At the PBE level, a (10-10) slab of NiAs-type chromium monoantimonide (13.7 Å film) shows a calculated band gap of 0.00 eV. As measured, bulk CrSb (P63/mmc) has a band gap of 0 eV (a metal, no gap).

According to HSE06@PBE, a two-dimensional (2D) nanosheet of BN (boron nitride) (No. 187) (1 layer) has a calculated band gap of 5.66 eV. In the lab, BN (P-6m2) shows an optical gap of 6.1 eV (film, 1 layer, 10 K, deep-UV reflectance and photoluminescence).

According to r2SCAN, a (100) slab of CoNiSi4 (No. 59) (5.7 Å film) has a calculated band gap of 0.00 eV.

At the r²SCAN+SOC level, a (100) slab of β-tin-type indium monoantimonide (No. 119) (8.7 Å film) shows a calculated band gap of 0.00 eV. Experimentally, bulk InSb (sphalerite, F-43m) has a band gap of 0.18 eV (at Γ).

According to HSEsol, a (110) slab of zinc-blende Si0.5Ge0.5 (No. 216) (9.8 Å film, hydrogen-capped) has a calculated band gap of 1.65 eV. Experimentally, Si0.5Ge0.5 (alloy, amorphous) has an optical gap of 1.45 eV (film, hydrogenated a-Si,Ge:H, about 50 at.% Ge, glow discharge, Tauc plot).

At the optB86b-vdW level, a (010) film of NaO2 (about 8 Å thick, with S for the outermost O) shows a calculated band gap of 0.00 eV.

At the revPBE level, a (11-20) slab of CdMnTe2 (No. 164) (6.2 Å film) shows a calculated band gap of 0.00 eV. Experiment gives bulk CdMnTe2 (alloy, F-43m) a band gap of 2.1 eV (293 K, optical absorption edge).

At the PBE level, a (001) slab of spinel titanium disulphide (4.8 Å film) shows a calculated band gap of 0.75 eV. Experiment gives bulk TiS2 (C6 (CdI2 type), P-3m1) an optical gap of 0.7 eV (298 K, near-stoichiometric, slightly Ti-rich).

At the rSCAN level, a (001) slab of α-PbO2-type tin(IV) oxide (10.5 Å film) shows a calculated band gap of 1.09 eV. In experiments on SnO2 (Pbcn), the band gap is 3.74 eV (film, optical transmission).

According to HSE06+D3(BJ), MgGeP2 (magnesium germanium diphosphide) (No. 122) has a calculated band gap of 2.08 eV. Experiment gives MgGeP2 (sphalerite, F-43m) a band gap of 2.0 eV.

At the r2SCAN level, the (11-20) surface of AgCu2 (P-3m1) (6.7 Å film) shows a calculated band gap of 0.00 eV.

At the PBE level, a (111) slab of L12 PdAu3 (7.0 Å film) shows a calculated band gap of 0.00 eV.

At the GLLB-SC level, a two-dimensional (2D) nanosheet of BiSbSe3 (No. 160) (1 layer) shows a calculated band gap of 1.46 eV.

At the optB88-vdW level, ordered TaW1.5Mo0.5 (No. 35) shows a calculated band gap of 0.00 eV.

According to HSE06, Mg3Zn2CdTe6 (No. 157) has a calculated band gap of 2.18 eV.

At the PBE level, a (110) slab of Nb (columbium) (about 9 Å thick) shows a calculated band gap of 0.00 eV.

According to r²SCAN+D3(BJ), a two-dimensional (2D) nanosheet of CuSe (cupric selenide) (No. 129) (2 layers) has a calculated band gap of 0.00 eV.

At the rev-vdW-DF2 level, TiAsCl (No. 156) shows a calculated band gap of 0.51 eV.

According to WC, the (110) surface of MnZn (Pm-3m) (12.7 Å film) (remark: not the ground state) has a calculated band gap of 0.00 eV.

At the BLYP level, a (100) slab of ordered GaP0.2As0.4Sb0.4 (No. 44) (6.3 Å film) shows a calculated band gap of 0.45 eV.

At the PBEsol level, a (100) slab of MnSeO3 (manganese(II) selenite) (No. 62) (6.0 Å film) (remark: not the ground state) shows a calculated band gap of 0.85 eV.

At the PBEsol level, BaAg2HfO4 (C2/m) shows a calculated band gap of 2.03 eV.

According to MS2, a (100) slab of ordered AlP0.2As0.8 (No. 119) (8.0 Å film) has a calculated band gap of 1.44 eV.

At the HSE06 level, the (100) surface of chalcostibite CuSbS2 (Pnma) (9.0 Å film) shows a calculated band gap of 1.05 eV. Experiment gives CuSbS2 (Pnma) an optical gap of 1.4 eV (taken as an indirect edge, at an unstated temperature, by diffuse reflectance, on a powder).